{"formula": "A15 vanadium-gallium", "xc": "DFT-r2SCAN", "volume [Å³ per atom]": 13}
{"formula": "monoclinic Ga₃AlN₄", "sg": "Pm", "case": "Pm order with 33% unlike pairs", "xc": "PBE+D3(BJ)", "volume [Å³ per atom]": 11}
{"formula": "monoclinic Ta₅Nb", "sg": "P2/m", "case": "+1.5% biaxial strain in the (001) plane", "xc": "DFT-PBEsol", "volume [Å³ per atom]": 18}
{"formula": "orthorhombic VNbCN", "sg": "Pmm2", "xc": "DFT-r2SCAN", "density ρ [g/cc]": 6.098, "mean nearest-neighbor separation [Å]": 1.996, "lattice parameter a [Å]": 3.527, "b-axis length [Å]": 4.270, "lattice parameter c [Å]": 6.142, "⟨d_NN⟩ (V site, 4-fold coordination) [Å]": 2.029}
{"formula": "monoclinic BeCd₂HgSe₄", "sg": "Pm", "xc": "DFT-PBE", "wavenumber of the lowest-lying optical phonon at the Brillouin zone centre (negative if imaginary) [cm^-1]": 26.40}
{"formula": "α-lithium nitride", "xc": "SevenNet-0 (machine-learned potential)", "volume [Å³ per atom]": 11, "measured": "volume 11.36 Å³/atom (diffraction)"}
{"formula": "tetragonal RuNi", "sg": "P4/mmm", "xc": "DFT-PBEsol", "volume [Å³ per atom]": 12}
{"formula": "rhombohedral Zr₃Nb₂N₅", "sg": "R3̄m", "xc": "SevenNet-0 (machine-learned potential)", "wavenumber of the lowest-lying optical phonon at the Brillouin zone centre (negative if imaginary) [cm^-1]": 89.38}
{"formula": "YSc2GaN4", "sg": "P4/mmm", "case": "+1.5% biaxial strain in the (001) plane, other dimensions held", "xc": "DFT-PBE", "mean nearest-neighbor separation [Å]": 2.147, "minimum first-shell coordination distance d_min of Sc [Å]": 2.079, "maximum distance from Sc to its first-shell neighbors [Å]": 2.400}
{"formula": "orthorhombic gallium", "sg": "Cmcm", "xc": "DFT-PBE", "remark": "doubtful: it includes the strain energy of another functional's geometry", "energy difference ΔE with respect to the Cmce phase [meV atom⁻¹]": 15.41}
{"formula": "monoclinic SnGeSi₂O₈", "sg": "C2", "case": "+1.5% biaxial strain in the (001) plane", "xc": "DFT-PBE", "volume [Å³ per atom]": 17}
{"formula": "cubic GeSi₇", "sg": "P4̄3m", "case": "-2.25% biaxial strain in the (001) plane, other dimensions held", "xc": "DFT (LDA)", "remark": "without LO-TO splitting", "maximum zone-center phonon frequency (no LO-TO splitting) [cm^-1]": 529}
{"formula": "monoclinic Mg₂BrCl₃", "sg": "C2/m", "xc": "PBEsol+D3(BJ)", "remark": "doubtful: it includes the strain energy of another functional's geometry", "relative energy E_rel (reference: Cm ordering) [meV atom⁻¹]": 1.460}
{"formula": "orthorhombic Nb₃TiO₈", "sg": "Cmmm", "xc": "DFT-r2SCAN", "density ρ [g/cc]": 5.489, "mean nearest-neighbor separation [Å]": 1.985, "lattice parameter a [Å]": 6.747, "b-axis length [Å]": 6.867, "lattice parameter c [Å]": 5.936, "⟨d_NN⟩ (Ti site, 6-fold coordination) [Å]": 1.988}
{"formula": "TlO4Cl", "sg": "F-43m", "case": "+0.75% biaxial strain in the (110) plane", "xc": "DFT-PBE", "remark": "doubtful", "direction-averaged hole mass m_h (harmonic mean) [mₑ]": 3.482}
{"formula": "chalcopyrite BeGeP₂", "case": "+3% uniaxial strain along [001]", "xc": "HSE06@PBE", "calculated bandgap energy [eV]": 1.4}